formula, space group, system, method, remark, result, experimental value
spinel zinc thiochromite, -, -, B3LYP, -, isotropic shear modulus 46.9 GPa; isotropic Young's modulus 119 GPa; isotropic Poisson's ratio 0.270; C11 136 GPa; C12 61.9 GPa; C13 61.9 GPa, -
chalcopyrite cadmium silicon arsenide, -, -, HSEsol, -, electronic contribution to the dielectric constant 10.7, electronic permittivity = 11.6 (in the basal plane)
cubic perovskite barium zirconate, -, -, rev-vdW-DF2, -, compression modulus 158 GPa, -
orthorhombic lanthanum scandate, -, -, DFT (r2SCAN), -, a-axis lattice constant 5.796 Å; b 8.097 Å; unit-cell edge length c 5.678 Å, "a = 5.791, b = 8.095, c = 5.68 Å (diffraction, on the paper's own axes)"
K2CuIn3Se6, C2/c, -, r2SCAN+D3, -, calculated minimum vertical gap between the valence and conduction bands 1.16 eV, -
FeB-type YPt, -, -, r2SCAN+D4, -, atomic volume 21.9 Å3/atom, -
cesium silver bismuth bromide (Cs₂AgBiBr₆), Fm-3m, -, DFT (LDA), the highest polar mode's, zone-center TO phonon frequency 163 cm^-1, -
spinel cadmium chromium selenide, Fd-3m, -, HSEsol, -, electronic contribution to the dielectric constant 8.95, "electronic permittivity = 11 (spinel, 295 K)"
Li₂CdGeS₄, Pmn2₁, -, DFT-PBE, -, ΔEf -0.87 eV per atom, -
potassium triniobate (KNb₃O₈), Cmcm, r²SCAN-relaxed geometry, GLLB-SC, -, calculated minimum vertical gap between the valence and conduction bands 5.15 eV, -
MAX-phase Ti₂GeC, -, -, DFT (LDA), -, a-axis lattice constant 3.029 Å; unit-cell edge length c 12.766 Å, a = 3.079 Å (powder)
zinc-blende copper(I) chloride, -, -, optB86b-vdW, -, zone-center TO phonon frequency 151 cm^-1, zone-centre TO phonon = 181 cm⁻¹ (single crystal)